Computed values

GGA-PBE gives a neutral C interstitial in CoNi3Si8 in Pmmm (24-atom cell) a D(E) averaged from about 0.4 eV below to about 0.4 eV above E_F of 0.229 states/eV per atom. GGA-PBEsol predicts that the (010) surface of GeSiO4 in Pc (15.3 Å film) has a CBM depth below vacuum of 5.10 eV. PBE+D3 gives a 2D sheet of B4N3P in R-3m (5 layers) a computed direct band gap of 2.838 eV. In the lab, PbI2 (R-3m) shows a volume of 41.84 Å³/atom (diffraction). r2SCAN+D3(BJ) predicts that 10H-PbI2 in P3m1 has a volume of 43.0 Å³/atom. GGA-PBEsol gives the (001) face of iridium germanide IrGe in Pnma (6.3 Å film) a workfunction of 4.83 eV. When InF3 (R-3c) is measured, the band gap is 8.2 eV. HSE06@PBE predicts that indium fluoride in R-3c has a computed max. energy gap near E_F of 6.102 eV and a computed energy gap between occupied and unoccupied states of 6.102 eV. r²SCAN gives GaBP2 in P-4m2 a volume of 15.8 Å³/atom. GGA-PBE predicts that a P_C center in hafnium titanium carbide HfTiC2 in R-3m (1 in 14) has a D(E) averaged from about 0.4 eV below to about 0.4 eV above E_F of 0.178 states/eV per atom. r²SCAN gives the (010) face of Pt2NiCd intermetallic in C2/m (6.9 Å film) a D(E) averaged from about 0.2 eV below to about 0.2 eV above E_F of 1.185 states/eV per atom. MACE-MPA-0 (machine-learned potential) predicts that a neutral V_Si center in beta-silicon nitride (28-atom cell, N-rich) has a formation energy E_f of 8.89 eV. GGA-PBEsol predicts that Pt8Ge3Si5 in Pm has a D(E) averaged from about 0.4 eV below to about 0.4 eV above E_F of 0.273 states/eV per atom. GGA-PBE gives the (010) face of platinum palladium silicide PtPd5Si3 in Amm2 (16.8 Å film) a workfunction of 4.66 eV. GGA-PBEsol gives the (010) face of mercury zinc telluride HgZn5Te6 in Cm (6.5 Å film) a CBM depth below vacuum of 3.73 eV. SevenNet-0 (machine-learned potential) predicts that a 2D sheet of Y8Cl7F (remark: doubtful: the cell and its end members may not have kept one structure) has a mixing enthalpy ΔH_mix with respect to YCl and YF in the same 2D structure of -0.664 meV/atom. SevenNet-l3i5 (machine-learned potential) gives the (11-20) face of InGaAsSb in P3m1 (6.6 Å film) a specific surface energy of 0.40 J/m^2. RPBE predicts that a Sn_Al center (11-fold site) in Cu2Al3 intermetallic in P-3m1 (5.56% Sn) has a D(E) averaged from about 0.4 eV below to about 0.4 eV above E_F of 0.316 states/eV per atom. GGA-PBE predicts that the (11-20) face of ZnCd2Se2Te in P3m1 (8.8 Å film) has an ionization potential of 5.56 eV. GGA-PBE gives a sheet of BaCa3Bi4S8F4 (remark: doubtful) a CBM depth below vacuum of 4.48 eV. DFT-LDA gives a Ga_Mg center in magnesium indium selenide in R-3m (1 in 4) a computed energy gap between occupied and unoccupied states of 0.000 eV. In experiments on InAs (wurtzite, P63mc), the band gap is 0.44 eV (nanostructure, 300 K, polarized photocurrent spectroscopy). HSE gives the (10-10) surface of wurtzite InAs in P63mc (15.1 Å film) a computed direct band gap of 0.919 eV. HSEsol predicts that a 2D sheet of MoSTe in R3m (1 layer) has a computed direct band gap of 2.093 eV. DFT-LDA gives N substituting for O (site 2 of 6) in WMoO6 in P21/m (8.33% N) (remark: doubtful) a total spin moment m_s of the cell of 0.144 μB and a maximum local spin moment of 0.070 μB. HSE06@PBE predicts that the (001) face of barium molybdenum sulfide BaMoS4 in I41/a (4.1 Å film) has an ionization potential of 6.46 eV. GGA-PBEsol predicts that a neutral Al-on-Ga antisite (site 1 of 3) in Ga3Al2P5 in Cm (30-atom cell, from the pure elements) has a formation energy E_f of -0.33 eV. GGA-PBE predicts that the (100) face of orthorhombic nickel germanide in Pnma (10.8 Å film) has a specific surface energy of 1.70 J/m^2. Experiment gives bulk GaN (zincblende, F-43m) a band gap of 3.28 eV. PBE0@PBE predicts that the (110) face of zinc-blende gallium nitride (8.0 Å film) has a computed VBM–CBM gap of 3.26 eV. r²SCAN gives the (100) face of CoFe intermetallic in Cmmm (7.1 Å film) a workfunction of 3.75 eV. GGA-PBE gives the (100) face of CuSeS in Pca21 (9.0 Å film) a specific surface energy of 0.18 J/m^2. GGA-PBE gives a neutral Cd vacancy in CdHgSSe in P3m1 (36-atom cell) (remark: doubtful) a total spin moment m_s of the cell of 0.492 μB and a maximum local spin moment of 0.069 μB. r²SCAN gives a sheet of 2H-WSSe in P63mc (1 layer) (remark: doubtful) an ionization potential of 6.01 eV. HSE gives the (11-20) surface of CdHgSTe in R3m (8.7 Å film) a CBM depth below vacuum of 4.17 eV. DFT-LDA predicts that the (0001) face of ScSn3 intermetallic in P63/mmc (5.6 Å film) has a computed VBM–CBM gap of 0.00 eV.